Calculated properties

formula & space group & system & method & remark & result & experimental value \\
\hline
1T-PtSe2 & P-3m1 & under +1.6% of biaxial strain in the (0001) plane & PBE+D3(BJ) & - & density of states within about 0.4 eV of the Fermi level 0.267 states/eV per atom & - \\
(100)-oriented D022 TaPd₃ surface & I4/mmm, tetragonal & slab thickness = 3.9 Å & GGA-PBE & - & computed band gap 0.00 eV & - \\
2H-tungsten disulfide & - & sheet, 3L & HSE06@PBE & - & computed band gap 1.74 eV & WS2 (P63/mmc): optical gap = 1.98 eV (nanostructure, 1 layer, room-temperature photoluminescence) \\
NbV3S4Se4 & - & sheet & GGA-PBE & doubtful & work function 5.43 eV & - \\
(100)-oriented Nb₂MoN₃ surface & Cmcm, orthorhombic & slab thickness = 13.1 Å & r2SCAN+D3(BJ)-ATM & doubtful: it includes the strain energy of another functional's geometry & surface energy 2.87 J/m² & - \\
niobium pentoxide & Pmmn, orthorhombic & - & HSE & - & computed band gap 3.64 eV & Nb2O5 (phase not stated): band gap = 3.4 eV (approximate) \\
LuAl3N4 & P3m1 & Cd substituting for Al (site 3 of 3), 8.33% Cd & HSE & doubtful & computed widest gap near the Fermi level 2.768 eV; net spin moment of the cell 1 μB; largest spin moment on one atom 0.235 μB & - \\
(11-20)-oriented Al₂CS surface & R3m, rhombohedral & slab thickness = 3.5 Å & r²SCAN & - & electron affinity 2.70 eV & - \\
ordered Sn₀.₂₅Ge₀.₂₅Si₀.₅O₂ & P1, triclinic & - & GGA-PBE & - & mean distance from Ge to its 4 nearest neighbours 1.773 Å & - \\
Co2Cu & I4/mmm & - & PET-OMat-S (machine-learned potential) & - & volume 11.2 Å³ per atom & - \\
CsCl-type CsBr & Pm-3m & (110) surface, 9.0 Å film & GGA-PBEsol & - & mean distance to the nearest neighbour 3.637 Å; distance between the film's outermost nuclei 5.943 Å; shortest distance between two atoms 3.625 Å & - \\
orthorhombic arsenic & - & - & PBE+D3(BJ) & - & lattice constant a 3.751 Å; lattice constant b 10.82 Å; lattice constant c 4.278 Å; density 5.733 g/cm³; mean distance to the nearest neighbour 2.488 Å; mean spacing of the layers 5.409 Å & a = 3.64, b = 11.09, c = 4.46 Å (orthorhombic black-phosphorus type, X-ray diffraction, on the paper's own axes), density = 5.577 g/cm³ (arsenolamprite, calculated from X-ray cell) \\